HSE06+D3 predicts that Bi1 S3 Sb1 (space group Pnma, #62) has a calculated least direct gap of 1.62 eV, a density of 6.09 g/cm³ and an energy above competing phases of 2 meV/atom.
hybrid DFT (HSE06) gives Mg1 Si1 Te5 (space group I-4, #82) a calculated least direct gap of 1.77 eV and a calculated band gap with spin-orbit coupling of 1.57 eV.
hybrid DFT (HSE06) gives Ge13 Si4 (space group Fd-3m, #227) a calculated least direct gap of 1.58 eV, a calculated band gap with spin-orbit coupling of 1.57 eV, a density of 4.05 g/cm³ and an energy above competing phases of 43 meV/atom.
hybrid DFT (HSE06) gives BeSnAsP (space group Cc) a calculated least direct gap of 1.54 eV, a density of 4.65 g/cm³ and an energy above competing phases of 10 meV/atom.
hybrid DFT (HSE06) predicts that Ga2 O5 Sc2 (space group P6₃/mmc, #194) has a calculated least direct gap of 2.37 eV, a density of 4.72 g/cm³ and an energy above competing phases of 215 meV/atom.
hybrid DFT (HSE06) gives La2 O7 Pt2 (space group Fd-3m, #227) a calculated least direct gap of 2.95 eV, a density of 8.98 g/cm³ and an energy above competing phases of -39 meV/atom.
hybrid DFT (HSE06) gives O5 Ta2 (space group C2, #5) a calculated least direct gap of 4.47 eV, a density of 7.62 g/cm³ and an energy above competing phases of -121 meV/atom. In the lab, O5 Ta2 (Amm2) shows a band gap of 4.0 eV (powder, diffuse reflectance). In the lab, O5 Ta2 (phase not stated) shows a density of 8.2 g/cm³ (printed as specific gravity).
r2SCANh predicts that WO3 (space group P21/c) has a calculated least direct gap of 3.07 eV, a calculated band gap with spin-orbit coupling of 3.02 eV and a density of 7.28 g/cm³. In experiments on WO3 (monoclinic), the band gap is 2.6 eV (approximate value). In experiments on WO3 (monoclinic, P21/c), the band gap is 2.8 eV. In experiments on WO3 (α), the density is 7.29 g/cm³ (theoretical (fully dense) density).